* Li2NbF6 (P-31m), (11-20) surface, 9.9 Å film: HSE06 hybrid DFT computed energy band gap 0.00 eV
* Mg2CdZnTe4 (R3m), (11-20) surface, 6.7 Å film: HSE06 hybrid DFT computed energy band gap 2.76 eV
* CoCsF$_{3}$ (No. 194): HSE06 hybrid DFT (remark: doubtful: the run may have ended in a false, metastable or unconverged electronic or spin state) computed energy band gap 3.82 eV
* Cd$_{2}$Zn$_{2}$Ca$_{3}$ (No. 71): HSE06 hybrid DFT computed energy band gap 0.00 eV
* (0001)-oriented Rh$_{3}$Ti surface (No. 194), 10.8 Å thick: r2SCAN meta-GGA computed energy band gap 0.00 eV [lab value: bulk Rh3Ti (Pm-3m): band gap 0 eV (a metal, no gap)]
* Ga$_{2}$PdLaSi (No. 44): optB88-vdW computed energy band gap 0.00 eV
* (110)-oriented FeZr$_{3}$ surface (No. 123), 6.8 Å thick: HSE06 hybrid DFT computed energy band gap 0.00 eV
* ZnCaO$_{2}$ (No. 62): r2SCAN meta-GGA computed energy band gap 2.64 eV
* V$_{2}$TaGe$_{2}$ (No. 127): r2SCAN meta-GGA computed energy band gap 0.00 eV
* Cu2HfS3 (P21/m): B1WC computed energy band gap 1.45 eV
* Pb4SnS5 (I4/m), (100) surface, 18.6 Å film: HISS+SOC (remark: doubtful: the cells may differ in a second way, such as a distortion that only some of them made, so their differences needn't come from the stated change) computed energy band gap 1.37 eV [lab value: bulk Pb0.8Sn0.2S (alloy, Pnma): band gap 1.22 eV (295 K, diffuse reflectance)]
* (100)-oriented Ni$_{5}$Ta surface (No. 65), 9.0 Å thick: HSE06 hybrid DFT computed energy band gap 0.00 eV